First-principles data

formula  space group  case  functional  remark  result  measured
LaGeSi  I-4m2, #119  -  GGA-PBE  -  unit-cell parameter a 4.284 Å; unit cell dimension c 15.08 Å; crystallographic density Dx 5.751 g/cm^3; average distance from each atom to its closest neighbor 2.713 Å  -
delta-Pd2Al3  P-3m1  -3% biaxial strain in the (11-20) plane  GGA-PBEsol  -  unit-cell parameter a 4.132 Å; unit cell dimension c 5.009 Å; crystallographic density Dx 6.418 g/cm^3; average distance from each atom to its closest neighbor 2.458 Å; minimum first-shell distance around Pd 2.453 Å; first-shell Pd bond distance (max.) 2.902 Å  unstrained Pd2Al3 (P-3m1): a = 4.227, c = 5.167 Å; unstrained Pd2Al3 (P-3m1): density = 6.132 g/cm³ (X-ray)
Sb₂STe₂  -  sheet  GGA-PBEsol  -  unit-cell parameter a 4.115 Å; average distance from each atom to its closest neighbor 2.886 Å; thickness between the outermost atoms 7.097 Å; minimum first-shell distance around Sb 2.686 Å; first-shell Sb bond distance (max.) 3.129 Å  -
orthorhombic tridymite (SiO₂)  C222₁, #20  uniaxial strain ∥ [010]: +3%  GGA-PBEsol  -  unit-cell parameter a 4.997 Å; cell parameter along the b axis 9.136 Å; unit cell dimension c 8.235 Å; crystallographic density Dx 2.123 g/cm^3; average distance from each atom to its closest neighbor 1.616 Å; minimum first-shell distance around Si 1.611 Å  SiO2 (C2221): a = 5.034, b = 8.755, c = 8.212 Å (diffraction, on the paper's own axes); unstrained SiO2 (α-tridymite, C2221): density = 2.26 g/cm³
Ta₄Ti₃C₇  Cm, #8  ε_biax = -2% in the (001) plane  GGA-PBEsol  -  unit-cell parameter a 13.24 Å; cell parameter along the b axis 3.045 Å; unit cell dimension c 7.662 Å; crystallographic density Dx 10.99 g/cm^3; average distance from each atom to its closest neighbor 2.133 Å; minimum first-shell distance around C 2.100 Å  -
HgZnS₂  P6₃mc, #186  -  r²SCAN  -  unit-cell parameter a 3.973 Å; unit cell dimension c 13.22 Å; crystallographic density Dx 6.064 g/cm^3; average distance from each atom to its closest neighbor 2.387 Å  -
Ag₄PdCuSn₂  Pm, #6  ε_biax = -0.75% in the (001) plane  GGA-PBEsol  -  unit-cell parameter a 4.951 Å; cell parameter along the b axis 4.615 Å; unit cell dimension c 5.914 Å; crystallographic density Dx 10.31 g/cm^3; average distance from each atom to its closest neighbor 2.799 Å; minimum first-shell distance around Sn 2.796 Å  -
In₂AlAs₃  Pm, #6  uniaxial strain ∥ [100]: +2.4%  r²SCAN  -  unit-cell parameter a 7.474 Å; cell parameter along the b axis 4.180 Å; unit cell dimension c 10.27 Å; crystallographic density Dx 4.981 g/cm^3; average distance from each atom to its closest neighbor 2.541 Å; minimum first-shell distance around In 2.611 Å  -
Ag2Mg2CO  R3m  -0.8% biaxial strain in the (0001) plane  GGA-PBEsol  -  unit-cell parameter a 3.186 Å; unit cell dimension c 30.14 Å; crystallographic density Dx 5.497 g/cm^3; average distance from each atom to its closest neighbor 2.215 Å; minimum first-shell distance around Mg 1.902 Å; first-shell Mg bond distance (max.) 2.252 Å  -
Ga₅Cl₉  R-3c, #167  pressurized to 6 GPa  GGA-PBEsol  -  unit-cell parameter a 11.08 Å; unit cell dimension c 15.59 Å; crystallographic density Dx 4.011 g/cm^3; average distance from each atom to its closest neighbor 2.438 Å; average distance from the Ga site to its first coordination shell 2.963 Å  -
ZrMo₃N₄  P-3m1, #164  pressurized to 3 GPa  r²SCAN  -  unit-cell parameter a 2.891 Å; unit cell dimension c 11.49 Å; crystallographic density Dx 8.691 g/cm^3; average distance from each atom to its closest neighbor 2.178 Å; minimum first-shell distance around Mo 2.155 Å; first-shell Mo bond distance (max.) 2.192 Å  -
Se  P3₁21, #152  pressurized to 1.5 GPa  PBE+D3(BJ)  -  unit-cell parameter a 3.937 Å; unit cell dimension c 5.148 Å; crystallographic density Dx 5.692 g/cm^3; average distance from each atom to its closest neighbor 2.455 Å; average of the 6 shortest interatomic distances from the Se site 2.879 Å  Se (P3121) at ambient pressure: a = 4.35, c = 4.95 Å (286 K); Se (phase not stated) at ambient pressure: density = 4800 kg/m³, or 4.8 g/cm³ (at STP)
WMoGeSi₃  Amm2, #38  -  GGA-PBEsol  -  unit-cell parameter a 4.562 Å; cell parameter along the b axis 4.561 Å; unit cell dimension c 7.908 Å; crystallographic density Dx 8.812 g/cm^3; average distance from each atom to its closest neighbor 2.603 Å; minimum first-shell distance around Si 2.580 Å  -
TaW6Mo  P2/m  +1% biaxial strain in the (001) plane  GGA-PBEsol  -  unit-cell parameter a 2.769 Å; cell parameter along the b axis 4.522 Å; unit cell dimension c 10.29 Å; crystallographic density Dx 17.85 g/cm^3; average distance from each atom to its closest neighbor 2.707 Å; minimum first-shell distance around Ta 2.756 Å  -
TiSiO₄  P2, #3  ε_biax = +2.4% in the (001) plane  GGA-PBE  -  unit-cell parameter a 6.069 Å; cell parameter along the b axis 5.540 Å; unit cell dimension c 9.213 Å; crystallographic density Dx 2.251 g/cm^3; average distance from each atom to its closest neighbor 1.687 Å; minimum first-shell distance around Ti 1.815 Å  -
BiFeO₃  R3c, #161  -  GGA-PBEsol  not the ground state  unit-cell parameter a 5.461 Å; unit cell dimension c 13.38 Å; crystallographic density Dx 9.021 g/cm^3; average distance from each atom to its closest neighbor 2.030 Å; minimum first-shell distance around Bi 2.372 Å; first-shell Bi bond distance (max.) 2.434 Å  a = 5.58, c = 13.9 Å (rhombohedral R3c perovskite, 298 K, hexagonal axes), density = 8.331 g/cm³ (perovskite, from unit-cell volume)